First-principles data

crystal & space group & system & functional & remark & result & experiment \\
\hline
NaEuZn2 & P4/mmm & at 1 GPa & PET-OMat-S (machine-learned potential) & - & volume 24.2 Å³ per atom & - \\
tetragonal HfZr$_2$NbO$_8$ (hafnium zirconium niobium oxide) & P$\bar{4}$m2, No. 115 & -1.5% biaxial strain in the (110) plane & PBEsol & - & lattice constant a 3.552 Å; lattice constant c 10.07 Å; density 7.610 g/cm³; mean distance to the nearest neighbour 2.063 Å; shortest distance from Zr to its first shell of neighbours 2.072 Å; longest distance from Zr to its first shell of neighbours 2.074 Å & - \\
trigonal ordered Mg$_{0.125}$Cd$_{0.375}$Zn$_{0.5}$O & P3m1, No. 156 & -2% biaxial strain in the (0001) plane & PBEsol & - & volume 13.1 Å³ per atom & - \\
PbZrO2Se & P4mm & - & LDA & - & volume 18.8 Å³ per atom & - \\
trigonal ordered Mg$_{0.375}$Zn$_{0.625}$S$_{0.875}$Se$_{0.125}$ & P3m1, No. 156 & +2% biaxial strain in the (11-20) plane & HSE06@PBE & - & theoretical smallest direct gap 2.555 eV & - \\
orthorhombic KFeHf$_2$O$_6$ (potassium iron hafnium oxide) & Pmmm, No. 47 & - & PET-OMat-S (machine-learned potential) & - & bulk modulus 142 GPa & - \\
cubic PdSi (palladium monosilicide) & Fm$\bar{3}$m, No. 225 & - & PW91 & - & volume 16.4 Å³ per atom & PdSi (Pnma): volume = 14.51 Å³/atom (diffraction) \\
monoclinic HfGeTi$_2$O$_8$ & P2, No. 3 & - & PBE & - & volume 12.2 Å³ per atom & - \\
BiAlPAs & P3m1 & - & PET-OMAD-S (machine-learned potential) & - & lowest optical phonon at the zone centre (negative if imaginary) 36.70 cm⁻¹ & - \\
orthorhombic Pb$_3$Ge$_3$Si$_4$ & Imm2, No. 44 & - & r2SCAN & doubtful: it includes the strain energy of another functional's geometry & formation energy 0.27 eV per atom & - \\
Ga2TeSe & - & sheet & HSE06 & doubtful & electron affinity 3.67 eV & - \\
B3 aluminum phosphide & - & +1.5% uniaxial strain along [001] & HSE06@PBE & - & theoretical smallest direct gap 4.074 eV & unstrained AlP (F-43m): smallest direct gap = 3.62 eV \\
monoclinic Ag$_4$CuInSn$_2$ intermetallic & Pm, No. 6 & -3% biaxial strain in the (010) plane, other dimensions held & PBEsol & - & density of states within about 0.2 eV of the Fermi level 0.302 states/eV per atom; mean in-plane stress, positive in tension -5.911 GPa & - \\
rhombohedral Sb$_8$Te$_9$ & R$\bar{3}$m, No. 166 & +2% uniaxial strain along [11-20] & PET-MAD-S 1.6+D3(BJ) (machine-learned potential) & - & volume 32.5 Å³ per atom & unstrained Sb8Te9 (R-3m): volume = 31.85 Å³/atom (293 K, diffraction) \\
NaLaTi2O6 & I-42m & +2.4% biaxial strain in the (100) plane, other dimensions held & PBEsol & - & energy relative to the unstrained cell 17.27 meV/atom; mean in-plane stress, positive in tension 9.609 GPa & - \\
tetragonal HoOs$_2$Sn$_2$ intermetallic & I4/mmm, No. 139 & at 1 GPa & PBEsol & doubtful & density of states within about 0.2 eV of the Fermi level 1.487 states/eV per atom; spin polarisation near the Fermi level -46.26 % & - \\
cubic InWO$_3$ (indium tungsten oxide) & Pm$\bar{3}$m, No. 221 & -0.75% uniaxial strain along [001] & PBEsol & - & volume 12.4 Å³ per atom & - \\
Al2B2N3P & Pmm2 & - & PBE+D3(BJ) & - & formation energy -0.46 eV per atom & - \\
CdCl2-type NiCl2 & R-3m & -3% biaxial strain in the (0001) plane & PBE+D3(BJ) & without LO-TO splitting & highest zone-center phonon frequency 267 cm⁻¹ & - \\
monoclinic CaFeTaO$_5$ (calcium iron tantalum oxide) & C2/c, No. 15 & - & PBE+U & - & lattice constant a 6.995 Å; lattice constant b 9.177 Å; lattice constant c 7.583 Å; β of the conventional cell 115.2 ° & - \\
tetragonal ordered Ba$_{0.5}$Ca$_{0.5}$ZrO$_3$ & P4/mmm, No. 123 & - & PBEsol & - & theoretical band gap 3.15 eV & - \\
PbSn4S2Te3 & I4mm & - & HSEsol & - & theoretical smallest direct gap 0.320 eV & - \\
6H-silicon carbide & P6$_3$mc, No. 186 & +1.5% biaxial strain in the (0001) plane, other dimensions held & PBEsol+D3(BJ) & - & mean electron effective mass 0.41 electron masses & unstrained SiC (6H, P63mc): electron mass = 0.69 m_e \\
trigonal ZnSnN$_2$ (zinc tin nitride) & P3m1, No. 156 & - & PBEsol & - & elastic constant C44 48.66 GPa; Poisson's ratio (Hill average) 0.313; longitudinal speed of sound in a polycrystal 5.829 km/s; transverse speed of sound in a polycrystal 3.040 km/s; elastic Debye temperature 425.0 K & - \\